Computed values

CoLi4O4 (space group Cmcm), compare: mixture by LDA -> volume in the local-density approximation 9.13 Å3/atom, LDA-calculated formation enthalpy ΔH_f at 0 K -1.783 eV atom⁻¹, highest LDA on-site magnetic moment 2.74 Bohr magnetons
Fe2O3 (space group C2/m) by HSE06+D3 -> total magnetic moment per atom 0.00 μB per atom [experiment: Fe2O3 (maghemite (γ)): saturation moment per atom 0.5 μB]
Ba2MnO6Tc (space group P63/mmc) by r2SCAN+U -> volume 12.9 Å3/atom
Au2Cs3Rb3Te2 (space group R3) by GGA-PBE -> total magnetic moment per atom 0.00 μB per atom
PPt2 (space group I4/mmm) by GGA-PBE -> theoretical VBM–CBM gap 0.00 eV
F2MnNa2O4S (space group C2/c) by r²SCAN -> total magnetic moment per atom 0.00 μB per atom
GaGd6Sn (space group Fm-3m) by r²SCAN -> largest atom-resolved magnetic moment 7.59 Bohr magnetons, μ_0M_s 2.45 T, Fermi-level spin polarization magnitude 35 %, energy advantage of parallel spin alignment over the best alternative arrangement 65 meV per magnetic atom
BaAl2Ge2 (space group P-3m1) by r²SCAN -> volume 24.8 Å3/atom [experiment: BaAl2Ge2 (I4/mmm): volume 23.56 Å³/atom (diffraction)]
AsBeNa (space group P4/nmm) by HSEsol -> total magnetic moment per atom 0.00 μB per atom
MnO3Sc (space group Pnma) by r2SCAN+U -> total magnetic moment per atom 0.80 μB per atom
CrCs2F6V (space group C2/m) by r2SCAN+U -> volume 18.8 Å3/atom
KMnO4V (space group P321) by GGA-PBEsol -> D_calc 3.13 g/cm^3
ReTe3W2 (space group Pm) by r2SCAN+rVV10 -> theoretical smallest direct band-gap energy E_g,dir 0.55 eV
Pd2SiY (space group Pnma) by r²SCAN -> modulus of rigidity 52 GPa, modulus of elasticity in tension 139 GPa
K4MgO12Te3 (space group R-3m), neutral K vacancy (V(K)) by r²SCAN -> E_vac (least electronegative species) 4.09 eV, change in net magnetic moment per vacancy 0.95 Bohr magnetons
ScCoBe (space group Cmcm) by r²SCAN -> ΔH_f -0.23 eV atom⁻¹